PBEsol run on tetragonal ScZr2Zn [No. 119] finished: average volume per atom = 19.8 Å3/atom
r2SCAN+SOC run on gamma'-MoC [P63/mmc], at 4 GPa finished: calculated electronic band gap = 0.00 eV; vs experiment: MoC (phase not stated) at ambient pressure: band gap = 0 eV (a metal, no gap)
HISS run on trigonal Nb3Co2Cu [No. 164], uniaxially strained by +2% along [11-20] finished: average DOS within approximately ±0.2 eV of the Fermi level = 0.496 states/eV per atom, energy difference ΔE with respect to the unstrained lattice = 4.749 meV per atom, uniaxial stress σ (positive in tension) = 5.341 GPa
HSE06 run on Cs3OI [Pm-3m], on the lattice of Rb3OI finished: calculated electronic band gap = 1.66 eV
LDA run on tetragonal W2GaSi3 [No. 99] finished: calculated electronic band gap = 0.00 eV
PBEsol run on orthorhombic VMoSiGe [No. 25] (remark: without LO-TO splitting) finished: ω_max(Γ) = 404 cm-1
r2SCAN+SOC run on hexagonal YRh3Ga2 [No. 191] finished: formation energy = -0.83 eV atom⁻¹
PBEsol+D3(BJ) run on CH4 [I-43m], at 1 GPa finished: frequency of the lowest Γ-point optical mode (negative values denote imaginary frequencies) = 213.0 cm-1
PBEsol run on rhombohedral VS2 [No. 160], uniaxially strained by -3.6% along [1-100] finished: magnetic moment per atom = 0.15 μ_B/atom
PBEsol+D4 run on tetragonal RbMgH2F [No. 123], uniaxially strained by +2.25% along [110] finished: frequency of the lowest Γ-point optical mode (negative values denote imaginary frequencies) = 146.0 cm-1, mean high-frequency relative permittivity = 3.145, static refractive index n(0) averaged over directions = 1.773
r2SCAN run on TiVCN [P4mm] finished: average DOS within approximately ±0.2 eV of the Fermi level = 0.546 states/eV per atom
PBEsol run on rhombohedral Sn2O3 [No. 148] finished: highest Γ-point phonon frequency of the simulation cell = 616.9 cm-1
r2SCAN run on orthorhombic BaCaZnSb2 [No. 36], lattice fixed to that of BaCaZnBi2 finished: mean nearest-neighbour (NN) spacing = 3.046 Å, mean first-shell distance ⟨R⟩ for the Sb site = 3.146 Å
MACE-MPA-0+D3(BJ) (machine-learned potential) run on orthorhombic ordered Na0.25Li1.75O [No. 44] finished: highest Γ-point phonon frequency of the simulation cell = 646.0 cm-1
PET-OMat-S (machine-learned potential) run on hexagonal Fe3Ni3Sb2As [No. 174] (remark: not the ground state; without LO-TO splitting) finished: ω_max(Γ) = 284 cm-1
MACE-MPA-0 (machine-learned potential) run on triclinic Cs2Hg3Zr2S8 [No. 2] finished: formation energy = -0.91 eV atom⁻¹
r2SCAN run on monoclinic InB4N3P2 [No. 8] finished: average volume per atom = 10.4 Å3/atom
HSE06 run on tetragonal ZrAuZn2 [No. 123] finished: formation energy = -0.29 eV atom⁻¹
r2SCAN run on orthorhombic CaMgPd2O6 [No. 38] (remark: doubtful) finished: me* = 1.08 m_e
PBEsol run on In4GeBi2S [I-42m] finished: average volume per atom = 32.5 Å3/atom
r2SCAN run on orthorhombic TaWV2P4 [No. 42] finished: volumetric mass density = 8.630 g/cc, mean nearest-neighbour (NN) spacing = 2.415 Å, unit-cell parameter a = 6.376 Å, lattice parameter b = 6.420 Å, cell parameter along the c axis = 11.10 Å, mean distance d_avg of the 6 nearest atoms from the V site = 2.411 Å
LDA run on Co3NiMn4 [Im-3m] finished: average DOS within approximately ±0.2 eV of the Fermi level = 1.208 states/eV per atom, spin polarization ratio near the Fermi energy = 37.94 %, largest local spin magnetic moment μ_spin = 2.693 μ_B
RS-DDH run on rhombohedral ZnHfO3 [No. 161] finished: calculated electronic band gap = 5.91 eV
PBEsol+U run on tetragonal SrSnO3 [No. 140] finished: average volume per atom = 13.5 Å3/atom; vs experiment: SrSnO3 (Pnma): volume = 13.13 Å³/atom (diffraction)